r2SCAN+rVV10 run on rhombohedral Br₃CoK in R3̄c, no. 167 finished: theoretical minimum direct band gap = 1.65 eV
r2SCAN+U run on CsNi4F12 in R3 finished: theoretical minimum direct band gap = 1.10 eV
r2SCAN run on OsGa3 in P42/mnm finished: theoretical minimum direct band gap = 1.09 eV
HSE06 run on Ag2ZnSnS4 in I-42m finished: theoretical minimum direct band gap = 1.35 eV
HSE06 run on monoclinic Hg₂LiO₂ in C2/m, no. 12 finished: theoretical minimum direct band gap = 3.14 eV
HSE06 run on tetragonal GeO₄W in I4₁/a, no. 88 finished: theoretical minimum direct band gap = 1.61 eV
r2SCAN+U+rVV10 run on Mn3F8 in P21/c finished: theoretical minimum direct band gap = 1.25 eV
HSE06 run on monoclinic AuCuSe₄ in P2₁/m, no. 11 finished: theoretical minimum direct band gap = 1.15 eV
r2SCAN run on cubic AgBa₂NbO₆ in Fm3̄m, no. 225 finished: theoretical minimum direct band gap = 0.68 eV
r2SCAN run on monoclinic BeFLiO₄S in P2₁, no. 4 finished: theoretical minimum direct band gap = 7.35 eV
HSE06 run on GdFeO3-type BiO₃Rh finished: theoretical minimum direct band gap = 1.99 eV
r2SCANh run on ScAlAs2 in I-42d finished: theoretical minimum direct band gap = 2.32 eV, mass per unit volume = 3.62 g/cm³, energy relative to competing phases = 309 meV/atom
r2SCAN+rVV10 run on trigonal K₃Nb₃O₁₄V₂ in P3̄m1, no. 164 finished: theoretical minimum direct band gap = 2.28 eV
HSE06 run on tetragonal Cs₂F₁₀SbTl₅ in P4mm, no. 99 finished: theoretical minimum direct band gap = 4.06 eV
HSE06 run on tetragonal HgMoO₄ in I4̄, no. 82 finished: theoretical minimum direct band gap = 3.12 eV
HSE06 run on monoclinic BrClPd in P2₁, no. 4 finished: theoretical minimum direct band gap = 2.12 eV
HSE06 run on rhombohedral CaLa₂O₆Zr in R3, no. 146 finished: theoretical minimum direct band gap = 6.13 eV
HSE06 run on In2Al3F15 in P-6m2 finished: theoretical minimum direct band gap = 7.39 eV
r2SCAN+rVV10 run on rhombohedral I₆Li₂Tc in R3̄, no. 148 finished: theoretical minimum direct band gap = 1.19 eV
HSE06 run on tetragonal Ag₂AsRb in I4₁/amd, no. 141 finished: theoretical minimum direct band gap = 0.94 eV
HSE06 run on monoclinic I₂Sr in P2₁/c, no. 14 finished: theoretical minimum direct band gap = 4.87 eV
HSE06 run on triclinic (C₂H₂N₄)(Cl₂) in P1̄, no. 2 finished: theoretical minimum direct band gap = 2.93 eV
HSE06 run on monoclinic BC₃N₃Sr₂ in Cm, no. 8 finished: theoretical minimum direct band gap = 1.74 eV, mass per unit volume = 2.86 g/cm³
r2SCAN+D4 run on triclinic Cl₂H₆O₅P₂ in P1, no. 1 finished: theoretical minimum direct band gap = 4.82 eV
HSE06 run on Na6PbO5 in I4mm finished: theoretical minimum direct band gap = 2.79 eV, mass per unit volume = 4.30 g/cm³, energy relative to competing phases = -6 meV/atom
LAK run on orthorhombic CaMgSi in Pnma, no. 62 finished: theoretical minimum direct band gap = 0.29 eV [lab value: band gap 0.26 eV (photoemission)]
r2SCAN run on NaHfI5 in C2 finished: theoretical minimum direct band gap = 2.41 eV
HSE06 run on monoclinic KSbSe₂ in C2/c, no. 15 finished: theoretical minimum direct band gap = 2.01 eV
r2SCAN+rVV10 run on rhombohedral Br₄FeMg in R3̄m, no. 166 finished: theoretical minimum direct band gap = 0.84 eV
r2SCAN run on trigonal Cl₆KRu₂ in P3̄1m, no. 162 finished: theoretical minimum direct band gap = 0.40 eV
HSEsol run on trigonal CsNaRbSb in P3̄m1, no. 164 finished: theoretical minimum direct band gap = 0.96 eV, theoretical E_gap with SO coupling = 0.78 eV, mass per unit volume = 3.59 g/cm³, energy relative to competing phases = 0 meV/atom
HSE06 run on rhombohedral Br₆CsW in R3̄, no. 148 finished: theoretical minimum direct band gap = 1.06 eV